## SrBiO2Cl (Cmcm, No. 63)
r2SCAN+U results
calculated band gap: 3.87 eV
measured: band gap 3.5 eV (powder)

## LiMgNiSn (F-43m, No. 216)
DFT (r2SCAN) results
bulk modulus B0: 81 GPa

## double perovskite lanthanum magnesium titanate
DD-r2SCANH with spin-orbit coupling results
calculated band gap: 5.64 eV

## Al(OH)F2 (I4_1/amd, No. 141)
DFT (r2SCAN) results
calculated band gap: 6.36 eV

## WCo2ZnAl4 (I4/mmm, No. 139)
DFT (r2SCAN) results
net spin moment: 0.00 μB per atom

## CaAgBr3 (R-3m)
optB86b-vdW results
ΔHf: -1.36 eV/atom

## Sr4Cr5O9 (Cmmm, No. 65)
r2SCAN+rVV10 results
ΔHf: -2.50 eV/atom

## Ti2TcO6 (P-31m)
r2SCAN+U results
crystal density: 5.15 g cm⁻³
energy relative to the most stable decomposition products: 62 meV/atom

## AgCuCl2 (R3m, No. 160)
r2SCAN+rVV10 results
volume per atom: 20.6 Å3/atom

## Zr2I3Br3 (P-62m, No. 189), without spin polarization
HSEsol results
ΔHf: -1.36 eV/atom

## Cu2MgSiS4 (Cmcm, No. 63)
DFT (r2SCAN) results
ΔHf: -0.80 eV/atom

## K2GeTeO6 (R3)
DFT (r2SCAN) results
net spin moment: 0.00 μB per atom

## BaYAgTe3 (Cmcm, No. 63)
hybrid DFT (HSE06) results
calculated band gap: 1.32 eV

## Sr2Nb3O9 (P4/mmm)
DFT (r2SCAN) results
crystal density: 5.22 g cm⁻³
energy relative to the most stable decomposition products: 13 meV/atom
atomisation energy per atom: 6.58 eV/atom
DOS(EF): 0.26 per eV per atom

## Ba2SrWO6 (P2_1/c, No. 14)
hybrid DFT (HSE06) results
calculated Eg (direct): 4.48 eV

## CoBe2 (P6_422, No. 181)
DFT (r2SCAN) results
crystal density: 5.09 g cm⁻³
atomisation energy per atom: 4.24 eV/atom
DOS(EF): 0.431 per eV per atom

## BaThAt6 (P-31c, No. 163)
DFT (r2SCAN) results
net spin moment: 0.00 μB per atom

## tetragonal Mn3Ga
DFT (r2SCAN) results
net spin moment: 0.50 μB per atom
measured: saturation moment per atom 0.1 μB (D0_22)

## NH4VCl4 (I4_1/a, No. 88)
r2SCAN+U+rVV10 results
remark: the magnetic order is undecided
net spin moment: 0.20 μB per atom

## K3NiO2(SeO3) (P-1)
r2SCAN+U results
net spin moment: 0.00 μB per atom

## LiAlSeCl2 (Cc)
r2SCAN+rVV10 results
volume per atom: 24.0 Å3/atom

## CsMgSb (P4/nmm, No. 129)
r2SCANh results
volume per atom: 36.5 Å3/atom

## Na2CoO3 (C2/m, No. 12)
DFT (r2SCAN) results
crystal density: 4.23 g cm⁻³
energy relative to the most stable decomposition products: 7 meV/atom
atomisation energy per atom: 4.03 eV/atom

## Cr2Si2O7 (C2/m, No. 12)
r2SCAN+U results
volume per atom: 10.5 Å3/atom

## KMnTe2 (I-4m2)
DFT (r2SCAN) results
crystal density: 4.31 g cm⁻³
atomisation energy per atom: 2.89 eV/atom
DOS(EF): 0.384 per eV per atom

## caesium iodate (CsIO3) (R3m, No. 160)
hybrid DFT (HSE06) results
calculated band gap: 4.30 eV
measured: band gap 4.2 eV (powder)

## Lu2Mn2Si2C (C2/m, No. 12)
DFT (r2SCAN) results
ΔHf: -0.64 eV/atom

## Mn6Ni16As7 (Fm-3m, No. 225)
DFT (r2SCAN) results
crystal density: 8.33 g cm⁻³
energy relative to the most stable decomposition products: -2 meV/atom
atomisation energy per atom: 4.23 eV/atom
DOS(EF): 0.42 per eV per atom

## NaAgSe (Fddd, No. 70), without spin polarization
r2SCAN+rVV10 results
volume per atom: 25.6 Å3/atom

## FeAu2Be (P4mm)
DFT (PBE) results
ΔHf: -0.09 eV/atom

## TlFeS2 (C2/m, No. 12)
DFT (r2SCAN) results
net spin moment: 0.00 μB per atom

## NiPb (P6_3/mmc, No. 194)
DFT (r2SCAN) results
volume per atom: 18.7 Å3/atom